Formula & Symmetry & Functional & Result & experimental value \\
\hline
fluorite-type TiH2 & - & revPBE+D3 & formation energy -0.56 eV/atom & formation enthalpy -144.4 kJ/mol (powder, experimental value quoted from a compilation) \\
orthorhombic PbSrO3 & Pnma, orthorhombic & BEEF-vdW & calculated least direct gap 0.81 eV & band gap 1.76 eV (optical) \\
L12 Rh3Ti & - & HSE06+D3 & Debye temperature 553 K & Debye temperature 526 K (calorimetric) \\
Ag2RbSbS4 & P3_221, trigonal & PBE & lattice constant c 16.933 Å & a = 6.63, c = 16.7 Å (crystal structure determination) \\